Computed values

Crystal; Space group; Case; Functional; Result; measured
WZ indium(III) phosphide; -; -; r2SCAN; theoretical energy band gap 1.09 eV; InP (P63mc): band gap 1.42 eV (nanostructure, 300 K, photoluminescence)
Mn2AuZn; P4/mmm; -0.75% uniaxial strain along [001]; PBE; "cell length a 3.241 angstrom; unit-cell parameter c 5.769 angstrom; density ρ 10.20 g/cm³; mean NN distance 2.691 angstrom; d_min(Mn–first shell) 2.673 angstrom; distance from manganese to the furthest atom in its first coordination sphere 3.241 angstrom"; -
BiRuFe2O6; R3; under +1.8% shear between [0001] and [1-100]; PBE; "D(E) averaged from about 0.2 eV below to about 0.2 eV above EF 0.524 states/eV per atom; spin polarization near EF -86.57 %; largest local spin magnetic moment μ_spin 3.629 μB; strain energy -0.083 meV/atom; shear stress 0.349 GPa"; -
GaAl6As6Sb; R3m; -1.5% biaxial strain in the (0001) plane, other dimensions held; PET-OMat-S+D3(BJ) (machine-learned potential); "strain energy 5.677 meV/atom; mean biaxial stress (tension positive) -2.646 GPa"; -
WSSe; R3m; (0001) in-plane biaxial strain of +1.5%; PBE+D3(BJ); frequency of the lowest Γ-point optical mode (negative values denote imaginary frequencies) 199.4 cm⁻¹; -
Nb4AsP3; C2; +1.6% biaxial strain in the (001) plane; BLYP; V/N 17.8 Å^3/atom; -
ordered PbZr0.5Ti0.5O3; Pmm2; -; PBE; "cell length a 4.034 angstrom; cell parameter along the b axis 7.987 angstrom; density ρ 7.520 g/cm³; mean NN distance 2.044 angstrom; d_min(O–first shell) 1.754 angstrom; distance from oxygen to the furthest atom in its first coordination sphere 2.126 angstrom"; -
PdAuSn8; C222; -1.5% biaxial strain in the (100) plane; r2SCAN; V/N 24.5 Å^3/atom; -